DFT results

We ran r²SCAN on InGaAsSb [Pmm2, #25] (ε_biax = +1.5% in the (010) plane) and found that its V/N is 29 A^3/atom. When InBSb2 [R3m, #160] is calculated with GGA-PBEsol, the V/N is 26 A^3/atom. We ran GGA-PBEsol on TaRuCN [P-6] and found that its V/N is 11 A^3/atom. When siderite (FeCO3) [R-3c] (+1% biaxial strain in the (11-20) plane) is calculated with GGA-PBEsol, the V/N is 9 A^3/atom. When unstrained FeCO3 (R-3c) is measured, the volume is 9.76 Å³/atom (diffraction).